Compound & Symmetry & System & measured & Method & Remark & Result \\
\hline
cubic Cu2SiF6 & Pa-3 & - & - & r2SCAN+U & - & net moment 0.00 μB per atom \\
trigonal CoTe2 & P-3m1 & - & CoTe2 (Pnnm): volume 21.60 Å³/atom (diffraction) & r2SCAN+rVV10 & - & volume 22.5 Å³ per atom \\
tetragonal ordered Ga0.5Al0.5Sb & I-42d & - & - & an optimally tuned hybrid (PBE-based, with a spin-orbit correction) & - & calculated excess of the least direct gap over the band gap, by the optimally tuned hybrid 0.11 eV \\
orthorhombic Pt5RuNi6 & Pmmm & - & - & r²SCAN & - & energy of formation -0.06 eV per atom \\
orthorhombic Cu3SeBr2 & Imm2 & - & - & r²SCAN & - & density 5.40 g/cm³; energy above competing phases 31 meV/atom; cohesive energy 3.11 eV/atom; states at Fermi level 0.52 per eV per atom \\
triclinic TlIn2Ga2O10As(1 0 0) & P-1 & - & - & r2SCAN+rVV10 & - & semilocal electron affinity 5.38 eV; semilocal ionisation energy 7.15 eV \\
trigonal Zr2InN3 & P-3m1 & - & - & r²SCAN & - & bulk modulus 129 GPa \\
Zr3Ti2Si3 & Fmm2 & (102) surface & - & r²SCAN & - & surface energy 1.95 J/m² \\
tetragonal GaIn2LiSb2Te2 & P-4m2 & - & - & r2SCAN+rVV10 & - & volume 32.0 Å³ per atom \\
orthorhombic TiAl2Ac2BaO9 & Cmmm & - & - & r²SCAN & - & density 7.75 g/cm³; energy above competing phases 14 meV/atom; cohesive energy 6.62 eV/atom \\
hexagonal Sn6Mn6Hf(0001) & P6/mmm & slab: large & - & RPBE & - & adsorption energy of H by RPBE -0.66 eV; adsorption energy of Cl by RPBE -0.92 eV; adsorption energy of H less that of Cl by RPBE 0.26 eV \\
trigonal GdHf16PN36C9 & P3 & - & - & r²SCAN & the magnetic order is undecided & largest atomic moment 6.88 μB; magnetisation 0.11 T; lead of parallel spins over the best other order 0.0 meV per magnetic atom \\
tetragonal Ga2ZnGeN4 & P-42m & - & - & r²SCAN & - & electronic permittivity by r2SCAN 5.63 \\
orthorhombic ZrTl2O5 & Pnma & - & - & r²SCAN & - & density 8.61 g/cm³; energy above competing phases 67 meV/atom; cohesive energy 4.83 eV/atom \\
Ca8Sn2Te9 & P-3m1 & neutral Ca vacancy & - & r²SCAN & - & change of the net moment by a vacancy 0.00 μB \\
orthorhombic SnCa2Te3 & Immm & - & - & r2SCAN+rVV10 & - & density 4.99 g/cm³; energy above competing phases 27 meV/atom; cohesive energy 3.90 eV/atom \\
GaAl3N4 & Cm & - & Al0.75Ga0.25N (alloy, wurtzite, P63mc): band gap 5.25 eV (film, 300 K, deep-UV photoluminescence) & HSE & - & calculated band gap 4.92 eV \\
double perovskite MoMgBa2O6 & - & - & - & r2SCAN+rVV10 & - & volume 13.1 Å³ per atom \\
AlSb & Pm-3n & - & AlSb (F-43m): cohesive energy 652 kJ/mol (heats of formation); AlSb (cubic, F-43m): density 4.26 g/cm³ (298 K) & r2SCAN+rVV10 & - & density 3.39 g/cm³; energy above competing phases 225 meV/atom; cohesive energy 3.28 eV/atom \\
orthorhombic Pt7Rh9Ta4(0 0 1) & Pmm2 & - & - & r²SCAN & - & surface energy 2.01 J/m² \\
Cu6MnSb6SiF42 & R-3 & - & - & r²SCAN & - & bulk modulus 14 GPa \\
ScAlTe3Cl & P-3m1 & - & - & r2SCAN+D4 & - & energy of formation -1.06 eV per atom \\
CsCuThTe3 & Cmcm & - & - & HSE & - & calculated least direct gap 1.87 eV; calculated band gap with spin-orbit coupling 1.63 eV; density 6.01 g/cm³; energy above competing phases -80 meV/atom \\
cubic Ni9Si16 & Fm-3m & - & - & r²SCAN & - & net moment 0.00 μB per atom \\
rhombohedral Cu3Cs2O4 & R-3m & - & - & r2SCAN+U+rVV10 & the magnetic order is undecided & net moment 0.33 μB per atom \\
triclinic MgCuTeSe3O10 & P1 & - & - & r2SCAN+rVV10 & - & exfoliation energy 33.6 meV/Å²; exfoliation energy without the dispersion term 17.3 meV/Å² \\
NaAgSnTe2 & Pnma & - & - & r2SCAN+rVV10 & - & volume 28.1 Å³ per atom \\
FeInGaO4 & P2/m & - & - & r2SCAN+U & - & volume 11.9 Å³ per atom \\
hexagonal Al3Ag2Ba & P6/mmm & - & - & r²SCAN & - & volume 21.5 Å³ per atom \\
hexagonal Ru2Ta & P6_3/mmc & - & - & r²SCAN & - & volume 15.0 Å³ per atom \\
orthorhombic PtW(0 0 1) & Pmma & slab: large & - & r²SCAN & - & adsorption energy of H2O by r2SCAN -0.36 eV; adsorption energy of NH3 by r2SCAN -0.78 eV; adsorption energy of H2O less that of NH3 by r2SCAN 0.42 eV \\
n = 2 Ruddlesden–Popper phase Al2Pr2SrO7 & - & - & - & r2SCAN+rVV10 & 4f moments left out & net moment 0.00 μB per atom \\